HSE06 run on CuMoTiHf(110) surface (space group #99), 6.9 Å thin film (remark: doubtful: it includes the strain energy of another functional's geometry) finished: specific surface energy = 2.13 J/m²
HSE06 run on Al2Ge2O7 (space group P21/c), (010) surface, 9.6 Å film finished: E_vac − E_CBM = 4.15 eV
r2SCAN run on Si8CGe7 (space group #8), neutral Ge on the Si site (site 2 of 6), 32-atom host supercell finished: avg. 1NN radial relaxation around the defect (+ outward, − inward) = 0.056 Å, largest atomic shift in the host crystal = 0.064 Å
r2SCAN run on CoCuIn2 (space group P6/mmm), Sn substituting for In (next to 3 Co, 3 Cu and 3 In), 1 in 18 finished: lattice parameter a = 5.250 Å, unit-cell edge length c = 9.029 Å, mean distance between the dopant and its 9 nearest neighbours = 2.827 Å, change in cell volume per atom = 0.093 %
HSE06 run on In2Se(0001) surface (space group #194), 16.9 Å thin film finished: calculated energy gap = 0.00 eV
HSE06+D3(BJ) run on HoSI (space group #59), two-dimensional structure, 1L finished: maximum spin magnetic moment on a single atom = 3.950 μ_B
LDA run on SnSi3C (space group #160), neutral Si vacancy defect (site 1 of 6), 40-atom simulation cell, with respect to the elemental phases (remark: doubtful: it includes the strain energy of another functional's geometry) finished: formation energy E_f = 1.77 eV
revTPSS run on ordered Mg0.5Cd0.5S(010) surface (space group #8), 10.2 Å thin film finished: calculated minimum vertical band gap = 2.581 eV
PBEsol run on BaTiO3 (space group Amm2) finished: lattice parameter a = 3.950 Å, lattice parameter b = 5.657 Å, unit-cell edge length c = 5.678 Å [expt.: a = 3.983, b = 5.675, c = 5.692 Å (neutron diffraction, on the paper's own axes)]
vdW-DF-C09 run on Rh3YP(100) surface (space group #107), 3.9 Å thin film finished: DOS near EF (about ±0.2 eV) = 0.571 states/eV per atom
WC run on Pb3S2Se(010) surface (space group #11), 8.4 Å thin film (remark: doubtful: it includes the strain energy of another functional's geometry) finished: specific surface energy = 0.40 J/m²
AM05 run on ScIn2N3 (space group P3m1), (11-20) surface, 7.0 Å film finished: calculated minimum vertical band gap = 1.047 eV
PBEsol run on BaSbO2Cl(100) surface (space group #63), 11.6 Å thin film finished: E_vac − E_CBM = 2.96 eV
OFR2 run on AlMgCa (space group #12), neutral Mg on the Al site, 36-atom host supercell finished: DOS near EF (about ±0.4 eV) = 0.560 states/eV per atom
PBEsol run on VPt3 (space group Pm-3m), Y substituting for V, 1 in 8 (remark: doubtful) finished: total magnetic moment per cell = 8.096 μ_B
PET-OMAD-S (machine-learned potential) run on NbPd3Au5 (space group Imm2) finished: GH = 46.16 GPa, isotropic Young's modulus in the Voigt–Reuss–Hill (VRH) scheme = 127.5 GPa, highest Γ-point phonon frequency of the simulation cell = 197.1 cm-1, mixing enthalpy with respect to I4/mmm NbPd8 and I4/mmm NbAu8 = -74.39 meV atom⁻¹, Poisson's ratio (Voigt–Reuss–Hill average) = 0.381, polycrystalline longitudinal sound velocity = 3.872 km/s